Computed values

We ran HSE on ZrLa₂MgO₆ (R3̄) (+1.5% equibiaxial strain in (0001)) and found that its out-of-plane strain normal to (0001) is -0.913 %. We ran GGA-PBEsol on V2RhCo (P4/mmm) and found that its N(E) within ~0.2 eV of E_F is 1.145 states/eV per atom, its average v_F is 3.182 10⁵ m/s, its shear modulus (VRH average) is 87.18 GPa, its Hill Young's modulus E_H is 234.6 GPa, its C11 is 412.7 GPa and its C12 is 133.2 GPa. When MnFeCo2Ni4 (Pmm2) is calculated with WC, the N(E) within ~0.2 eV of E_F is 0.997 states/eV per atom, the spin polarization ratio near the Fermi energy is -15.66 % and the maximum spin magnetic moment on a single atom is 3.022 μB. When Ga₂NiRh₃ (P3̄m1) (-3% [11̄00] uniaxial strain, lateral dimensions fixed) is calculated with r²SCAN, the N(E) within ~0.2 eV of E_F is 0.490 states/eV per atom, the spin polarization ratio near the Fermi energy is -56.56 %, the maximum spin magnetic moment on a single atom is 0.962 μB, the strain-induced change in total energy is 14.92 meV per atom and the uniaxial tensile stress (negative in compression) is -11.68 GPa. We ran G0W0+BSE on TlVF8 (Amm2) (+2% uniaxial strain along [001]) and found that its lowest direct exciton binding energy is 2.395 eV and its first bright exciton energy E_X is 3.586 eV. When Pd6Pt (C2/m) (on the lattice of Rh6Pt) is calculated with r²SCAN, the B_0 is 286 GPa. We ran r²SCAN on a free-standing 2D crystal of chromium(III) oxide chloride (uniaxial ΔL/L_0 = -1% along the in-plane direction orthogonal to a shortest lattice vector) and found that its a is 3.196 Å, its unit-cell parameter b is 3.829 Å, its average nearest-neighbour interatomic distance is 2.085 Å, its vertical distance between the top and bottom atoms is 5.083 Å, its distance from chlorine to the closest atom in its first coordination shell is 2.326 Å and its longest Cl–X distance (X = first-shell neighbor) is 2.326 Å. When platinum disulphide (R3̄m) (pressure: 4 GPa) is calculated with r2SCAN+D3(BJ), the V/N is 20.1 Å³ per atom. In experiments on PtS2 (P-3m1) at ambient pressure, the volume is 18.26 Å³/atom (diffraction). We ran r²SCAN on NaCs₃Te₄ (Immm) (under uniaxial strain of -0.8% in the [001] direction) and found that its computed smallest direct gap is 0.963 eV. We ran GGA-PBEsol on VNbLaSi₂C (P4/mmm) (pressure: 10 GPa) and found that its V/N is 15.3 Å³ per atom. When rock-salt caesium chloride is calculated with r²SCAN, the shear modulus (VRH average) is 6.17 GPa, the Hill Young's modulus E_H is 16.24 GPa, the C11 is 34.41 GPa, the C12 is 4.83 GPa and the C44 is 3.12 GPa. Experiment gives CsCl (Pm-3m) a Young's modulus of 25 GPa. Experiment gives CsCl (cubic, Pm-3m) a shear modulus of 10 GPa (polycrystal, 293 K). We ran GGA-PBEsol on Ni₄Pt₅Rh (P4/mmm) and found that its C33 is 310.1 GPa, its C44 is 137.5 GPa, its maximum spin magnetic moment on a single atom is 0.686 μB, its Poisson's ratio from the Hill-averaged bulk and shear moduli is 0.320, its aggregate compressional wave velocity V_P is 4.872 km s⁻¹ and its S-wave velocity of the polycrystalline material is 2.508 km s⁻¹. We ran GGA-PBEsol on PtZn₂O₄ (Cmmm) (remark: doubtful) and found that its static k value is 14.5. When TiZnCl₆ (R3̄) is calculated with r²SCAN, the harmonic mean of the directional hole effective masses is 1.247 mₑ. We ran r²SCAN on MnZnO₂F₂ (Cmmm) and found that its magnetic moment is 0.50 μB/atom. When TaMn2Ga (P4/mmm) (+3.6% biaxial strain in the (001) plane) is calculated with LDA, the orbital magnetic moment of the most magnetic element is 0.056 μB, the strain-induced change in total energy is 31.85 meV per atom and the average in-plane stress (tensile positive) is 11.18 GPa.